First-principles data

Calculations on cattierite (cobalt disulfide) with B3LYP yield an elastic constant C33 of 49.2 GPa, an elastic constant C44 of 45.3 GPa and an elastic constant C66 of 91.1 GPa. Calculations on pyrochlore yttrium dititanate with HSE06+D3 yield an elastic constant C33 of 384 GPa, an elastic constant C44 of 114 GPa and an elastic constant C66 of 114 GPa. As measured, it has a C44 of 97.2 GPa (at room temperature, by resonant ultrasound spectroscopy, on a single crystal). With r²SCAN+U, we obtain for cerium phosphate (space group P2_1/c) an elastic constant C33 of 186 GPa, an elastic constant C44 of 51.2 GPa and an elastic constant C66 of 47.0 GPa. With DFT (PBEsol), we obtain for 3C-SiC (space group F-43m) an elastic constant C33 of 390 GPa, an elastic constant C44 of 243 GPa and an elastic constant C66 of 243 GPa. In the lab, it shows a C44 of 256 GPa (zinc blende (3C, beta), quoted earlier experiment). With AM05, we obtain for rock-salt lanthanum monotelluride (space group Fm-3m) an elastic constant C33 of 156 GPa, an elastic constant C44 of 8.0 GPa and an elastic constant C66 of 8.0 GPa. Calculations on gallium nitride with AM05 yield an elastic constant C33 of 376 GPa, an elastic constant C44 of 92.6 GPa and an elastic constant C66 of 109 GPa. Measurements on GaN (P63mc) find a C33 of 390 GPa (wurtzite, 298 K), a C44 of 101 GPa (wurtzite) and a C66 of 123 GPa (give or take 10). With r²SCAN+rVV10, we obtain for body-centered cubic lithium an elastic constant C33 of 14.4 GPa, an elastic constant C44 of 11.1 GPa and an elastic constant C66 of 11.1 GPa. Measurements on it find a C44 of 8.8 GPa (298 K, EBSD-coupled nanoindentation). Calculations on cubic sodium chlorate with vdW-DF3-opt2 yield an elastic constant C33 of 60.4 GPa, an elastic constant C44 of 13.5 GPa and an elastic constant C66 of 13.5 GPa. Experiment gives it a C44 of 12 GPa (single crystal, diffuse X-ray scattering).